{"formula": "(100)-oriented PdCa₂H₄ surface", "sg": "#139", "case": "5.3 Å film", "xc": "MGGAC", "work function Φ [eV]": 3.49}
{"formula": "BiRuMnP₃", "sg": "#6", "xc": "vdW-DF-cx", "remark": "doubtful: it includes the strain energy of another functional's geometry", "energy relative to the composition-weighted average of MnRuP₄ and MnRuBi₄ in their P2/m forms [meV per atom]": 158.1}
{"formula": "Cr3Si-type Mo₃Si", "case": "Hf_Mo defect, 8.33% Hf", "xc": "DFT (PBEsol)", "density of states N(E) averaged over approximately EF ± 0.4 eV [states/eV per atom]": 0.473}
{"formula": "Cu₂Au₁₀Ca", "sg": "#2", "xc": "DFT (r2SCAN)", "lattice parameter a [Å]": 5.380, "b-axis length [Å]": 6.969, "c lattice constant [Å]": 7.281}
{"formula": "HgCdMgTe₃", "sg": "#8", "xc": "hybrid DFT (HSE06)", "calculated maximum gap around the Fermi energy [eV]": 1.459, "calculated energy of the lowest unoccupied state relative to the highest occupied state [eV]": 1.459}
{"formula": "(110)-oriented InRhZrMg surface", "sg": "#216", "case": "4.6 Å film", "xc": "MS-B86bl", "calculated band gap [eV]": 0.00}
{"formula": "Mo₂C", "sg": "#162", "case": "Pb_Mo defect, 1 in 18", "xc": "DFT (r2SCAN)", "lattice parameter a [Å]": 5.257, "c lattice constant [Å]": 4.806, "average distance from the impurity site to the 3 nearest atoms [Å]": 2.423, "relative change in volume per atom [%]": 2.679}
{"formula": "AgRuF₆", "sg": "#163", "case": "O_F defect, 2.78% O", "xc": "hybrid DFT (HSE06)", "calculated energy of the lowest unoccupied state relative to the highest occupied state [eV]": 1.875, "total magnetic moment per cell [μB]": 17, "largest single-site spin moment (m_max) [μB]": 1.894}
{"formula": "NiCuBaP₄", "sg": "#119", "xc": "SCAN", "density of states N(E) averaged over approximately EF ± 0.4 eV [states/eV per atom]": 0.230}
{"formula": "(11-20)-oriented ordered Hg₀.₄Zn₀.₆Te surface", "sg": "#160", "case": "8.8 Å film", "xc": "HSEsol", "calculated band gap [eV]": 1.87}
{"formula": "TeO₃", "sg": "#167", "case": "Ru_Te defect, 1 in 8", "xc": "DFT (r2SCAN)", "remark": "doubtful: two programs disagree under PBEsol", "substitutional energy [eV]": 1.37}
{"formula": "In₅ZnTe₈", "sg": "#5", "case": "neutral V_In defect (site 2 of 4), 28-atom cell", "xc": "hybrid DFT (HSE06)", "density of states N(E) averaged over approximately EF ± 0.4 eV [states/eV per atom]": 0.253}
{"formula": "Cu₅AgPd₂", "sg": "#139", "case": "neutral V_Pd defect, 32-atom cell, from the pure elements", "xc": "DFT (PBEsol)", "ΔEf [eV]": 1.79}
{"formula": "Hg3ZnS4", "sg": "Cm", "case": "(010) surface, 4.0 Å film", "xc": "DFT (r2SCAN)", "ionization potential [eV]": 5.88}
{"formula": "(11-20)-oriented Li₆NCl₃ surface", "sg": "#164", "case": "5.4 Å film", "xc": "TASK", "ionization potential [eV]": 2.90}
{"formula": "Rb₂PoBr₆", "sg": "#225", "xc": "hybrid DFT (HSE06)", "lattice parameter a [Å]": 11.10, "ρ_calc [g/cm3]": 4.169, "average nearest-neighbor distance [Å]": 3.015, "shortest interatomic contact [Å]": 2.755}
{"formula": "SrPt3Si2", "sg": "P63/mmc", "xc": "SevenNet-0 (machine-learned potential)", "formation enthalpy [eV atom⁻¹]": -0.89}
{"formula": "(100)-oriented ScYSb surface", "sg": "#129", "case": "6.4 Å film", "xc": "MACE-MPA-0 (machine-learned potential)", "surface energy per unit area [J/m2]": 1.01}
{"formula": "chalcopyrite MgSiP2", "sg": "I-42d", "case": "Zn substituting for Si, 1 in 16", "xc": "hybrid DFT (HSE06)", "calculated maximum gap around the Fermi energy [eV]": 1.577, "observed": "undoped MgSiP2 (chalcopyrite, I-42d): band gap 2.34 eV (UV-vis-NIR transmittance)"}
{"formula": "In₆P₂As₃Sb", "sg": "#5", "xc": "DFT-LDA", "calculated energy of the lowest unoccupied state relative to the highest occupied state [eV]": 0.000}
{"formula": "Ga₄P₃Bi", "sg": "#215", "xc": "PBEsol+D3", "atomic volume [A^3/atom]": 22.6}
{"formula": "(100)-oriented SnAu₂BaSb surface", "sg": "#119", "case": "7.1 Å film", "xc": "DFT (r2SCAN)", "density of states N(E) averaged over approximately EF ± 0.2 eV [states/eV per atom]": 0.502}
{"formula": "(110)-oriented CoRuZrSc surface", "sg": "#99", "case": "9.0 Å film", "xc": "DFT (r2SCAN)", "total magnetic moment per atom [μB per atom]": 0.17}
{"formula": "ZrY₂O₅", "sg": "#15", "xc": "DFT (r2SCAN)", "lattice parameter a [Å]": 11.77, "b-axis length [Å]": 5.517, "c lattice constant [Å]": 7.663}